Within r²SCAN, Cd2Sb2O7 (C2/m) is found to have an effective mass of electrons of 0.28 m₀.

the lanthanum selenide La<sub>2</sub>Se<sub>3</sub> (Fddd, no. 70) was studied in PET-OMAD-S (machine-learned potential), where its V/N equals 34.5 Å³ per atom.

Within GGA-PBEsol, the strontium calcium magnesium selenide Sr<sub>3</sub>CaMg<sub>2</sub>Se<sub>6</sub> (C2, no. 5) is found to have a reciprocal of the direction-averaged inverse hole effective mass of 0.401 m₀ and a highest zone-center phonon frequency of the computed cell of 234.8 1/cm.

Within LDA, Ag2HfSe3 (Imm2) is found to have a V/N of 25.5 Å³ per atom.

Within AM05, hexagonal Ni<sub>3</sub>In (+3% biaxial strain in the (11-20) plane) is found to have a calculated band gap of 0.00 eV. In the lab, unstrained Ni3In (P63/mmc) shows a band gap of 0 eV (a metal, no gap).

ordered Hf<sub>0.75</sub>Zr<sub>0.25</sub>Pb<sub>2</sub> (Cm, no. 8) was studied in PET-OMAD-S (machine-learned potential), where its V/N equals 24.6 Å³ per atom.

VZn2Ga (C2/m) was studied in r²SCAN, where its unit-cell edge length a equals 5.311 Å, its b-axis lattice constant equals 5.309 Å, its cell length c equals 3.883 Å, its density ρ equals 7.626 g/cc, its mean nearest-neighbor separation equals 2.655 Å and its average distance from Ga to its 12 nearest neighbors equals 2.686 Å.

intermetallic Pd<sub>2</sub>In<sub>3</sub> (P-3m1, no. 164) was studied in HSE03, where its DOS near E<sub>F</sub> (about ±0.2 eV) equals 0.246 states/eV per atom.

Ga<sub>2</sub>SbTeSe<sub>3</sub> (Cm, no. 8) was studied in GGA-PBEsol, where its V/N equals 26.0 Å³ per atom.

PtNiSi (F-43m) (on the lattice of PtPdSi) was studied in PBEsol+DMFT, where its calculated band gap equals 0.00 eV. When unstrained PtNiSi (P-62m) is measured, the band gap is 0 eV (metallic, no gap).

Within SevenNet-0 (machine-learned potential), Mo<sub>6</sub>B<sub>3</sub>C (Amm2, no. 38) (-0.5% biaxial strain in the (001) plane) is found to have a lowest optical phonon frequency at Γ (imaginary shown as negative) of -129.3 1/cm.

intermetallic LaPdAuAg (R3m, no. 160) was studied in r²SCAN, where its phonon resistivity ρ<sub>ph</sub> perpendicular to c at T = 300 K equals 18.65 μΩ-cm, its ρ<sub>ph</sub>(300 K) along c equals 52.09 μΩ-cm, its dimensionless electron–phonon coupling λ<sub>el</sub>-ph equals 0.347 and its electron mean free path (EMFP) at 300 K equals 7.938 nm.